DFT results

TaAl5 [R-3c, no. 167], +1.5% axial strain in the [0001] direction; LDA (remark: doubtful); strain energy 2.696 meV/atom
NbV2Si6 [C2/m]; PBE; crystal density 4.952 g/cm3; average nearest-neighbor distance 2.588 Å; lattice parameter a 8.572 Å; unit cell dimension b 3.201 Å; lattice constant c 9.556 Å; angle between the a and c axes of the conventional cell 111.7 degrees
monoclinic HfO2 [P21/c], +2.4% biaxial strain in the (001) plane, other dimensions held; r2SCAN; electron band mass 1.51 m0
TaMoS2Se2 [P3m1], at 4.5 GPa; PBE+D3(BJ); density of electronic states g(E) within roughly 0.2 eV on either side of the Fermi level 0.450 states/eV per atom
lonsdaleite germanium, +2.4% axial strain in the [11-20] direction; PBEsol; minimum optical phonon frequency ω_min at the Γ point (imaginary modes negative) 48.59 cm⁻¹
KCd4P3 [R-3m, no. 166]; PBEsol; formation energy per atom -0.2 eV per atom
Mg3Zn5Te8 [Pm]; PBEsol; hole eff. mass (directional harmonic avg.) 0.302 m0
hcp Cd [P63/mmc]; r2SCAN (remark: doubtful: it relaxed to a cell whose proportions differ from the given one's by over 8%); atomic volume 22 Å³ per atom [expt.: volume 21.59 Å³/atom (diffraction)]
LaScAl2O6 [R32]; SevenNet-l3i5 (machine-learned potential) (remark: without LO-TO splitting); maximum zone-center phonon frequency (no LO-TO splitting) 730 cm⁻¹
PbBeS2 [P3m1, no. 156]; r2SCAN; crystal density 5.094 g/cm3; average nearest-neighbor distance 2.317 Å; lattice parameter a 3.638 Å; lattice constant c 7.973 Å; ⟨d⟩ from the Be site to its 4 NNs 2.192 Å
MgPbSe2 [R-3m, no. 166]; PBEsol; atomic volume 24 Å³ per atom
Nb2Si3C5 [R3m, no. 160], -2% axial strain in the [0001] direction; PBEsol; density of electronic states g(E) within roughly 0.2 eV on either side of the Fermi level 0.332 states/eV per atom; strain energy 4.836 meV/atom; axial stress under uniaxial loading (tensile positive) -6.496 GPa